DFT results

| formula | space group | system | theory | remark | result | experiment |
|---|---|---|---|---|---|---|
| cubic perovskite RbMnF3 | Pm-3m | - | DFT-LDA | - | average electron effective mass 0.45 m₀ | - |
| Ba2TiTaO6 | P4/mmm, #123 | biaxial ε_∥ = -1%, (100) plane | DFT (PBE) | - | unit cell dimension c 8.077 angstrom; volumetric mass density 7.475 g/cc; mean NN distance 2.168 angstrom; distance from barium to the closest atom in its first coordination shell 2.776 angstrom; distance from barium to the furthest atom in its first coordination sphere 2.953 angstrom; (100) out-of-plane strain 0.621 % | - |
| SiPb | I-4m2, #119 | at the lattice parameters of SiSn | r2SCAN meta-GGA | - | density of states within about 0.2 eV of the Fermi energy 0.380 states/eV per atom; average Fermi velocity 13.31 10⁵ m/s | - |
| wurtzite InSb | P63mc, #186 | - | PET-OMat-S+D3(BJ) (machine-learned potential) | - | cell volume per atom 35.1 Å³/atom | InSb (F-43m): volume 33.85 Å³/atom (diffraction) |
| Ag2CuSn | Pmn21, #31 | - | r2SCAN+SOC | - | density of states within about 0.2 eV of the Fermi energy 0.262 states/eV per atom | - |
| Cs2CuInBr6 | I4/mmm, #139 | - | DFT (PBE) | - | directional harmonic mean hole mass ⟨1/m_h*⟩⁻¹ 1.020 m₀ | - |
| RuCoNi | Cm, #8 | biaxial ε_∥ = -1.2%, (100) plane | DFT (PBEsol) | - | unit-cell edge length a 11.10 angstrom; lattice constant b 2.515 angstrom; unit cell dimension c 4.994 angstrom; volumetric mass density 10.68 g/cc; mean NN distance 2.464 angstrom; distance from nickel to the closest atom in its first coordination shell 2.457 angstrom | - |
| Sc4In2GaAlN8 | Cm, #8 | under uniaxial strain of +4.5% in the [010] direction | DFT (PBEsol) | - | cell volume per atom 11.3 Å³/atom | - |
| Li2ClBr | R-3m, #166 | - | PET-OMat-S (machine-learned potential) | - | cell volume per atom 19.0 Å³/atom | - |
| ScCuMn2S4 | P4/mmm, #123 | P = 2 GPa | DFT (PBE) | - | ΔV/V_0 -2.454 % | - |
| Ag2InN2I | I-4m2 | - | DFT (PBEsol) | - | unit-cell edge length a 4.257 angstrom; unit cell dimension c 11.41 angstrom; volumetric mass density 7.796 g/cc; mean NN distance 2.345 angstrom; distance from iodine to the closest atom in its first coordination shell 3.010 angstrom; distance from iodine to the furthest atom in its first coordination sphere 3.010 angstrom | - |
| Sc2Te3 | C2/c, #15 | biaxial ε_∥ = +3%, (001) plane | DFT (PBEsol) | doubtful | unit-cell edge length a 10.02 angstrom | - |
| K2TaVO6 | Amm2, #38 | biaxial ε_∥ = -0.75%, (001) plane | HSE06 hybrid DFT | - | computed bandgap 3.38 eV | - |
| HfSnSe4 | P-3m1 | - | PBE+D3(BJ) | - | computed bandgap 0.28 eV | - |
| Mg14CuCoO16 | P4/mmm, #123 | ε_biax = -4.5% in the (001) plane, all other strains zero | DFT (PBEsol) | doubtful: a reported test of magnetic order or of stability may not show what is said of it | net spin moment 0.10 μ_B/atom | - |
| In3Au5O4 | C2/m, #12 | - | DFT (PBE) | doubtful | unit-cell edge length a 13.08 angstrom; lattice constant b 6.380 angstrom | - |
| Re2Mo2S3Te5 | Pm, #6 | - | r2SCAN meta-GGA | doubtful: it includes the strain energy of another functional's geometry | E_form -0.33 eV per atom | - |
| CoCuSi2 | Pmn21, #31 | - | DFT (PBE) | - | cell volume per atom 12.6 Å³/atom | - |
| Co2RuPtSi8 | Pmm2, #25 | - | DFT (PBEsol) | - | computed bandgap 0.00 eV | - |
| B2O3 | R-3c, #167 | - | r2SCAN+rVV10 | without LO-TO splitting | maximum zone-center phonon frequency (no LO-TO splitting) 1292 1/cm | - |
| Ge3Si | P-4m2, #115 | under uniaxial strain of +1.5% in the [100] direction | GFN1-xTB (tight binding) | - | lowest ω_opt(Γ) (< 0 if imaginary) 71.03 1/cm | - |
| HfSSe | P3m1, #156 | under uniaxial strain of -1% in the [11-20] direction | PBE+D3(BJ) | - | mean ε_trans 0.173 % | - |
| RhO2 | P42/mnm, #136 | uniaxial ε_[110] = +2.25%, ε_⊥ = 0 | PET-OMat-S (machine-learned potential) | - | energy difference ΔE with respect to the unstrained lattice 6.431 meV/atom; σ_uniaxial (tensile > 0) 8.377 GPa | - |
| ZrVCoSi2 | I-4m2 | - | DFT (PBE) | - | net spin moment 0.38 μ_B/atom | - |
| aragonite-type PbCO3 | - | - | DFT (PBEsol) | - | computed bandgap 3.25 eV | band gap 4.4 eV |
| InGa2N3 | I-4m2, #119 | under uniaxial strain of -1% in the [001] direction | PBE0@PBE | - | computed bandgap 2.46 eV | - |
| CaTi2GeO6 | Fm-3m, #225 | P = 9 GPa | CHGNet 0.3.0 (machine-learned potential) | without LO-TO splitting | maximum zone-center phonon frequency (no LO-TO splitting) 969 1/cm | - |
| B2NAs | R3m | - | TPSS | doubtful: it includes the strain energy of another functional's geometry | E_form 0.17 eV per atom | - |
| Sn3PtS6Se2 | Cm, #8 | - | DFT (PBEsol) | - | average electron effective mass 0.55 m₀ | - |
| 21R-SiC | R3m, #160 | - | SevenNet-l3i5 (machine-learned potential) | - | bulk modulus K 205 GPa | SiC (cubic, F-43m): bulk modulus 210 GPa (293 K, polycrystal average from single-crystal data) |
| CrMoC | I-4m2, #119 | - | PET-OMat-S (machine-learned potential) | - | lowest ω_opt(Γ) (< 0 if imaginary) 112.1 1/cm | - |
| Mn3ZnC | Pm-3m, #221 | - | DFT (PBEsol) | - | cell volume per atom 10.9 Å³/atom | - |